## HgTeI<sub>6</sub> [P1]
GGA-PBE results
magnetic moment per atom: 0.00 μ_B/atom

## hexagonal InSc<sub>3</sub> [P6<sub>3</sub>/mmc]
r²SCAN results
formation energy from the elements: -0.38 eV per atom

## half-Heusler CoTiAs [F-43m]
HSE results
calculated smallest direct band-gap energy E<sub>g</sub>,dir: 2.70 eV

## GaLiBO<sub>3</sub> [P-1]
HSE results
calculated smallest direct band-gap energy E<sub>g</sub>,dir: 5.49 eV
calculated density: 3.21 g/cm3
formation energy ΔE<sub>cp</sub> relative to the most competing phases: -25 meV/atom

## FeRe<sub>2</sub>B<sub>2</sub> [Immm]
r²SCAN results
formation energy from the elements: -0.19 eV per atom

## Bi<sub>2</sub>LaNa<sub>3</sub> [P-3m1]
r²SCAN results
formation energy from the elements: -0.74 eV per atom

## CaReO3 [Cmcm]
r²SCAN results
magnetic moment per atom: 0.00 μ_B/atom

## MnCuF<sub>4</sub> [P2<sub>1</sub>/c]
r²SCAN results
calculated density: 4.82 g/cm3
formation energy ΔE<sub>cp</sub> relative to the most competing phases: 23 meV/atom
cohesive energy per atom: 4.13 eV per atom

## PtLa<sub>2</sub> [R-3m]
r²SCAN results
calculated density: 7.80 g/cm3
formation energy ΔE<sub>cp</sub> relative to the most competing phases: 64 meV/atom
cohesive energy per atom: 5.37 eV per atom
DOS at the Fermi level: 1.19 per eV per atom

## NiCoMg [Imma]
r²SCAN results
calculated energy gap: 0.00 eV

## alpha-Hg<sub>3</sub>S<sub>2</sub>Cl<sub>2</sub>
r²SCAN results
formation energy from the elements: -0.54 eV per atom

## AlTiGe [Cmcm], spin-restricted
r²SCAN results
mean atomic volume: 15.7 Å³ per atom

## Al2HfO4Cl2 [I4/mmm]
r²SCAN results
magnetic moment per atom: 0.00 μ_B/atom

## CuRb<sub>2</sub>F<sub>5</sub> [P4/mmm]
HSE results
maximum local moment m<sub>max</sub>: 1.27 μB
net magnetization: 0.00 T
E(lowest non-FM order) − E(FM): -105 meV per magnetic atom

## HgNi<sub>4</sub>Er [F-43m]
GGA-PBE results
calculated density: 11.60 g/cm3
DOS at the Fermi level: 0.71 per eV per atom

## Ni<sub>3</sub>CoMoB<sub>5</sub> [Amm2], spin-restricted
r²SCAN results
shear modulus of elasticity: 131 GPa
Young's modulus: 340 GPa

## SnTlAs<sub>2</sub> [P3m1]
r²SCAN results
formation energy from the elements: 0.09 eV per atom

## MgMn2(BO3)2 [P21212]
a study of an altermagnet's splitting in HSE06 (with r²SCAN+U's k-mesh correction) results
remark: from a coarse k-mesh
HSE06 mean altermagnetic band splitting: 0.084 eV

## Ru<sub>4</sub>FeSi<sub>3</sub> [Im-3m]
r²SCAN+rVV10 results
magnetic moment per atom: 0.00 μ_B/atom

## WCrMg<sub>2</sub>O<sub>6</sub> [R3]
GGA-PBE results
calculated density: 5.88 g/cm3
cohesive energy per atom: 5.67 eV per atom
DOS at the Fermi level: 0.22 per eV per atom

## Br [I41/amd]
r²SCAN+D3 results
mean atomic volume: 28.5 Å³ per atom
experimental value: Br (Cmce): volume 33.99 Å³/atom (250 K, diffraction)

## RhAu<sub>2</sub>MgO<sub>4</sub> [C2/m]
r²SCAN results
calculated density: 9.83 g/cm3
formation energy ΔE<sub>cp</sub> relative to the most competing phases: -35 meV/atom
DOS at the Fermi level: 0.44 per eV per atom

## MnLi<sub>2</sub>TeSe [I2<sub>1</sub>2<sub>1</sub>2<sub>1</sub>]
r²SCAN results
calculated energy gap: 2.52 eV

## EuAsTe [Pnma]
GGA-PBE results
formation energy from the elements: -1.01 eV per atom

## TiAs<sub>2</sub>S<sub>5</sub> [C2/m], spin-restricted
vdW-DF-cx results
mean atomic volume: 20.6 Å³ per atom

## Fe2GeS4 [I-42m]
r²SCANh results
calculated smallest direct band-gap energy E<sub>g</sub>,dir: 2.29 eV
calculated density: 3.23 g/cm3
experimental value: Fe2GeS4 (Pnma): band gap 1.36 eV (direct)

## SnCsN [F-43m]
vdW-DF3-opt2 results
formation energy from the elements: -0.06 eV per atom

## Na<sub>6</sub>Si<sub>2</sub>O<sub>7</sub> [P1]
a learned potential, on a structure that the potential relaxed and DFT didn't results
V<sub>MLIP</sub> (MLIP-relaxed geometry, not DFT-relaxed): 12.74 Å³ per atom
ΔE<sub>f</sub> with both energy and relaxation from an ML potential instead of DFT: -2.464 eV per atom
energy relative to competing phases from a machine-learning potential, on a geometry optimized with the potential but not with DFT: 35 meV/atom
experimental value: Na6Si2O7 (phase not stated): formation enthalpy -3632 kJ/mol (298 K)

## InTlBr<sub>2</sub> [R-3m]
r²SCAN+rVV10 results
mean atomic volume: 35.6 Å³ per atom

## Ba<sub>2</sub>RaSb<sub>2</sub> [P-3m1]
HSE results
calculated smallest direct band-gap energy E<sub>g</sub>,dir: 1.06 eV

## W<sub>3</sub>As<sub>2</sub>O<sub>12</sub> [P31m]
r²SCAN results
calculated energy gap: 2.43 eV

## Ba3Fe2O5(OH)4 [P1]
r²SCAN+rVV10 results
formation energy from the elements: -1.99 eV per atom